Simulation summary

Compound	Space group	System	Functional	Result	measured
zincblende zinc monoselenide	-	-	HSEsol	calculated direct band gap 2.362 eV	band gap 2.82 eV
ordered Hf₀.₇₅Zr₀.₂₅SSe	P-3m1	-	HSE06+D3(BJ)	calculated direct band gap 1.811 eV	-
CsLuTe₂	P6₃/mmc	-	CAM-B3LYP+SOC	calculated direct band gap 4.880 eV; G_VRH 17.82 GPa; polycrystalline Young's modulus (Hill) 44.42 GPa; elastic modulus C11 52.99 GPa; elastic modulus C12 17.50 GPa; elastic modulus C13 16.34 GPa	-
triclinic disilver dimolybdate	-	(100) biaxial strain, ε = -1%	GW (G₀W₀@r2SCAN)	calculated direct band gap 3.694 eV	unstrained Ag2Mo2O7 (P-1): smallest direct gap 2.71 eV (diffuse reflectance)
ordered Cs₀.₅Rb₀.₅CaAs	P4mm	-	DFT-HSE06	calculated direct band gap 2.245 eV; orientationally averaged effective hole mass (harmonic average) 0.990 m_e	-
bcc Ar	Im-3m	-	revPBE0	calculated direct band gap 11.21 eV	Ar (solid, Fm-3m): band gap 14.17 eV (exciton absorption spectrum)
thortveitite (Sc2Si2O7)	C2/m	at 10 GPa	DFT-HSE06	calculated direct band gap 6.863 eV; orientationally averaged effective hole mass (harmonic average) 2.530 m_e	-
epsilon-InSe	P-6m2	+3.6% uniaxial strain along [11-20]	GW (G₀W₀@HSE06)	calculated direct band gap 1.260 eV	unstrained InSe (P-6m2): band gap 1.31 eV (4 K, near-band-edge photoluminescence peak)